Benchmark for C5H7Br2ClN2O (P21/c)

### Volume
| source | value | notes |
|---|---|---|
| r2SCAN+rVV10 | 12.52 Å³/atom | calculated |
| experiment | 13.19 Å³/atom | 293 K, diffraction |